We ran SevenNet-l3i5 (machine-learned potential) on MnFePtNi [Pmmm] (+2.4% uniaxial strain along [100]) and found that its atomic volume is 13 Å^3/atom.
We ran PBEsol on hexagonal Cu6CSe [P-6m2] (pressure: 12 GPa) and found that its density of states N(E) averaged over approximately EF ± 0.2 eV is 0.193 states/eV per atom.
We ran PBEsol on zinc-blende GaAs [F-43m] (+1% biaxial strain in the (110) plane) (remark: without LO-TO splitting) and found that its highest Γ-point phonon frequency is 261 1/cm. In experiments on unstrained GaAs (F-43m), the highest zone-centre phonon is 267.5 cm⁻¹ (zone-centre TO phonon).
When cubic CoPt [Pm-3m] is calculated with revTPSS, the atomic volume is 13 Å^3/atom. In the lab, CoPt (P4/mmm) shows a volume of 13.34 Å³/atom (diffraction).
When trigonal HfNbCrN3 [P3m1] (uniaxially strained by +2% along [0001]) is calculated with SevenNet-l3i5 (machine-learned potential), the strain energy per atom is 1.319 meV per atom and the σ_uniaxial (tensile > 0) is 2.058 GPa.
When trigonal Ta4CN [P31m] ((0001)-plane biaxial strain: +1%, cell clamped out of plane) is calculated with PBEsol, the density of states N(E) averaged over approximately EF ± 0.4 eV is 0.341 states/eV per atom, the strain energy per atom is 5.097 meV per atom and the direction-averaged in-plane stress σip (positive for tension) is 6.537 GPa.
We ran PBE on tetragonal Mn2CoGaN [P4/mmm] (strained +4.5% in shear between [100] and [001]) and found that its density of states N(E) averaged over approximately EF ± 0.2 eV is 0.858 states/eV per atom, its degree of spin polarisation around EF is 4.28 %, its highest spin moment of any atom is 1.423 μ_B, its strain energy per atom is 5.496 meV per atom and its tangential stress is 3.555 GPa.
When rhombohedral HfNiSi4 [R-3m] is calculated with r²SCAN, the density of states N(E) averaged over approximately EF ± 0.2 eV is 0.295 states/eV per atom.
When monoclinic LiInPCl [P2/m] (pressure: 3 GPa) is calculated with PBE (remark: doubtful), the density of states N(E) averaged over approximately EF ± 0.4 eV is 0.191 states/eV per atom.
When orthorhombic Ta2Nb4AsP5 [Imm2] (+0.75% (001) biaxial strain) is calculated with PET-OMAD-S (machine-learned potential), the atomic volume is 16 Å^3/atom.
When orthorhombic Sr2BiTaO6 [Pmm2] (pressure: 6 GPa) is calculated with PW91, the computed VBM–CBM gap is 1.6 eV.
We ran rev-vdW-DF2 on tetragonal mercurous chloride [I4/mmm] (using the HgBr cell parameters) (remark: without LO-TO splitting) and found that its highest Γ-point phonon frequency is 250 1/cm. As measured, unstrained HgCl (I4/mmm) has a highest zone-centre phonon of 275 cm⁻¹ (Raman scattering).
We ran PET-OMat-S+D3(BJ) (machine-learned potential) on hexagonal HfSiC2 [P6_3mc] and found that its Voigt–Reuss–Hill shear modulus is 45.43 GPa, its E_VRH is 124.7 GPa, its elastic stiffness c11 is 264.3 GPa, its elastic stiffness c12 is 93.26 GPa, its elastic stiffness c13 is 125.8 GPa and its elastic stiffness c33 is 252.7 GPa.
When monoclinic ordered GaP0.25As0.25Sb0.5 [Pm] is calculated with PBE, the elastic Debye temperature θD is 293.5 K.
We ran r²SCAN on orthorhombic ZnSiN2 [Pna21] (+1% biaxial strain in the (001) plane, other dimensions held) and found that its effective mass of electrons is 0.33 m_e.
When ScAlBN3 [P3m1] is calculated with PET-OMat-S (machine-learned potential), the formation enthalpy is -1.0 eV/atom.
We ran r²SCAN on hexagonal KCu4In6 [P-6m2] and found that its computed VBM–CBM gap is 0.0 eV.
When tetragonal ordered In0.25Sc0.5Ga0.25N [I-4m2] (strained +1.5% in shear between [100] and [001]) is calculated with PBE, the strain energy per atom is 0.375 meV per atom and the tangential stress is 1.940 GPa.
When ZrGeSi2O8 [I-4] (+1.5% biaxial strain in the (001) plane) is calculated with PBEsol, the out-of-plane strain normal to (001) is -1.816 %.
We ran PBE0 on NbVO5 [Pmn21] and found that its computed VBM–CBM gap is 4.1 eV.
We ran r²SCAN on SC16 aluminum arsenide and found that its Voigt–Reuss–Hill shear modulus is 50.28 GPa, its E_VRH is 122.7 GPa, its E − EWZ is 172.5 meV per atom, its ν_VRH is 0.220 and its Vickers hardness (empirical model) is 7.592 GPa. Experimentally, AlAs (F-43m) has a shear modulus of 44 GPa, a Young's modulus of 116 GPa and a Poisson's ratio of 0.27. Experimentally, AlAs (sphalerite, F-43m) has a microindentation hardness of 5 GPa (50 g load).
When Hg2OI [C2/c] is calculated with PET-MAD-S 1.6+D3(BJ) (machine-learned potential), the atomic volume is 25 Å^3/atom. In the lab, it shows a volume of 25.21 Å³/atom (diffraction).
When trigonal Zr3Nb3C4 [P3m1] is calculated with PET-OMat-S (machine-learned potential), the atomic volume is 15 Å^3/atom.
When B2NP [P-6m2] is calculated with PBE+D3(BJ), the elastic stiffness c13 is 0.92 GPa, the elastic stiffness c33 is 32.60 GPa and the elastic stiffness c44 is 10.81 GPa.
We ran AM05 on hcp niobium [P6_3/mmc] and found that its density of states N(E) averaged over approximately EF ± 0.2 eV is 1.342 states/eV per atom.
When indium antimonide-I (uniaxially strained by -1% along [111]) is calculated with PET-MAD-S 1.6 (machine-learned potential) (remark: without LO-TO splitting), the highest Γ-point phonon frequency is 177 1/cm. Experiment gives unstrained InSb (zincblende, F-43m) a highest zone-centre phonon of 179.6 cm⁻¹ (300 K, polarized micro-Raman).
We ran PET-MAD-S 1.6 (machine-learned potential) on beta-Si3N4 [P63/m] and found that its atomic volume is 10 Å^3/atom. Experiment gives Si3N4 (P63/m) a volume of 10.40 Å³/atom (295 K, diffraction).
We ran LDA on orthorhombic In2NCl [Pmn2_1] (remark: doubtful) and found that its hole conductivity effective mass (directional harmonic mean) is 1.508 m_e.
When rhombohedral Ca2PI [R-3m] (uniaxially strained by -1.2% along [11-20]) is calculated with GLLB-SC, the hole conductivity effective mass (directional harmonic mean) is 0.829 m_e.
We ran r2SCAN+D3(BJ) on CdI2-type magnesium bromide [P-3m1] and found that its atomic volume is 26 Å^3/atom.
We ran PBE on AlAsO4 [P3121] (-1.6% uniaxial strain along [0001]) and found that its atomic volume is 14 Å^3/atom. As measured, unstrained AlAsO4 (P3121) has a volume of 13.63 Å³/atom (293 K, diffraction).
We ran PBEsol on rhombohedral KHP2O6 [R32] and found that its atomic volume is 8 Å^3/atom.